DFT results

Formula, Symmetry, Case, measured, Method, Result
B in Si(001) under −2.3% strain exposed to Sb at Δμ_Sb = −0.7 eV, -, -, -, our DFT code (LDA), clearing potential -0.853 eV; mean surface stress -0.277 N/m; distance to a phase boundary 0.15 eV; segregation energy 0.323 eV
K3CoO4, I-42m, -, -, r2SCAN+U, volume 18 Å³ per atom
Na3FeO4, I-42m, -, -, r2SCAN+U, density 2.68 g/cm³
Cs2ThI6, Fm-3m, -, -, r2SCAN+rVV10, net moment 0.0 μB per atom
AcGaGe(11-20) surface, P63/mmc, -, -, r²SCAN, work function 3.5 eV
K4ZnO3, Aea2, -, -, r²SCAN, net moment 0.0 μB per atom
YRh2Si2, I4/mmm, -, -, r²SCAN, net moment 0.0 μB per atom
"InP containing 10^17.3 Mg atoms/cm³, grown at 950 °C and anion richness 0 (0 = anion-poor, 1 = anion-rich)", -, -, -, HSE (33% exact exchange) defect energies in mass action, log10 of the holes per cm³ 17.23
HS–Si–Si(NH)–OCH3 dimers at −1% strain, -, -, -, "VASP (PBE, half hole)", O 1s shift -0.14 eV; Si 2p shift of the left atom 0.50 eV
ScSeCl, Pmmn, -, -, r2SCAN+rVV10, volume 25 Å³ per atom
Ni7Cd2B7, Cmcm, -, -, r²SCAN, density 7.73 g/cm³; cohesive energy 5.06 eV/atom; states at Fermi level 0.288 per eV per atom
silver orthothioarsenite (Ag3AsS3), R3c, -, "formation enthalpy = -121.4 kJ/mol (powder, 298 K, EMF with solid electrolyte)", r2SCAN+rVV10, energy of formation -0.2 eV per atom
Au3P2(10-11) surface, R-3m, -, -, r²SCAN, surface energy 0.9 J/m²
LaHBr2, P63/mmc, -, -, r2SCAN+D3, volume 26 Å³ per atom
KZrS2(10-17) surface, R-3m, -, -, PBE, work function 2.1 eV
orthorhombic caesium lead chloride, Pnma, "ion: Cl, by: vacancy, directions: 3", -, a learned potential (on structures that it relaxed and DFT didn't), "migration barrier for Cl by vacancies in all three directions, by a learned potential 0.28 eV"
KSb4F13, I-4, -, -, r²SCAN, depth of the self-trapped hole's level 3.57 eV; hole self-trapping energy 1.53 eV; hole hopping barrier 0.56 eV
xenotime holmium(III) phosphate, -, -, volume = 11.86 Å³/atom (diffraction), r²SCAN, volume 12 Å³ per atom
SrAlSiN3, Cc, -, -, "an estimate of Ce³⁺'s light (PBEsol ΔSCF and a learned potential's force constants, scaled to measurement)", estimated energy of Ce³⁺'s 5d-4f emission 2.52 eV
LiIrAl2(110) surface, Fm-3m, -, -, PBE, work function 4.3 eV
RbKS, Pnma, -, -, r2SCAN+rVV10, calculated band gap 2.9 eV
AgAlTi2O6, R-3, -, -, r²SCAN, density 4.95 g/cm³; cohesive energy 6.07 eV/atom
TlAlTe2, I4/mcm, -, -, HSE06, calculated least direct gap 1.01 eV
"BAs, doped with 10^19.3 cm⁻³ Be, grown at 900 °C with anion share 1 and 10^−2 bar of hydrogen, annealed at 900 °C", -, -, -, VASP (PBEsol), log10 of the holes per cm³ 19.30; acceptor level 0.0454 eV; supersaturation -0.266 eV
ReMnRh3, I4mm, -, -, r²SCAN, volume 14 Å³ per atom
BaPt2Ag2, I4/mmm, -, -, PBE, density 10.73 g/cm³; energy above competing phases 142 meV/atom; cohesive energy 3.92 eV/atom; states at Fermi level 0.26 per eV per atom
TiMo2Si6(001) surface, C222, -, -, r²SCAN, adsorption energy of whole H2 in r2SCAN -0.68 eV
LaOI, P4/nmm, -, volume = 26.12 Å³/atom (diffraction), r2SCAN+rVV10, volume 26 Å³ per atom
ScSeS(011) surface, Immm, -, -, PBE, work function 5.3 eV
NbIO6, P21/c, -, -, HSE06, calculated band gap 3.2 eV
Ni4Si8H, Amm2, spin-unpolarized, -, r²SCAN, energy of formation -0.2 eV per atom
Ir7Al, P4/mmm, -, -, r²SCAN, energy of formation -0.2 eV per atom